Fe4C13O12S4 [P-1] by HSE06 -> calculated smallest valence-to-conduction band separation at the same k-point 3.74 eV
wurtzite boron arsenide, (10-10)-oriented surface, slab: large by the study of adsorption in HSE06+D4 (starting from r2SCAN's structures) -> ΔE_ads(CO) at the HSE06-D4 level -1.39 eV
SrGe4O9 [P321, #150] by r2SCAN -> cell volume per atom 12.7 Å3/atom [observed: volume = 12.60 Å³/atom (293 K, diffraction)]
cadmium silicon phosphide (CdSiP2) [Pca2_1, #29], anion: P by r2SCAN -> hydrolysis reaction energy ΔE for PH3 generation -1.45 eV per H₂O
K4SiSe2S2 [P2_12_12, #18] by r2SCAN+rVV10 -> magnetic moment per atom 0.00 Bohr magnetons per atom
wurtzite-stannite copper cadmium germanium sulfide [Pmn2_1, #31] by r2SCAN -> calculated smallest valence-to-conduction band separation at the same k-point 0.81 eV [observed: band gap = 2.04 eV (powder, external quantum efficiency edge)]
ThRb2O3 [Immm, #71] by r2SCAN+rVV10 -> E_form -2.62 eV atom⁻¹
GaCd5Li7Ge3O16 [P1, #1] by r2SCAN -> calculated smallest valence-to-conduction band separation at the same k-point 2.41 eV
NaLa23V7O44(PO4) [P1] by HSE06 -> E_form -3.29 eV atom⁻¹
AuIn [P63/mmc] by r2SCAN -> average vacancy-set energy 0.83 eV
Ta2Ti2O9 [C2/c, #15] by HSE06 -> calculated smallest valence-to-conduction band separation at the same k-point 3.94 eV
CuTbBaSeS2 [Pnma, #62], (012)-oriented surface by r2SCAN -> surface energy 0.63 J m⁻²